Simulation summary

At the PET-OMat-S (machine-learned potential) level, CsCl-type PtSc shows a formation energy of -1.21 eV per atom. In experiments on PtSc (Pm-3m), the formation enthalpy is -209.6 kJ/mol.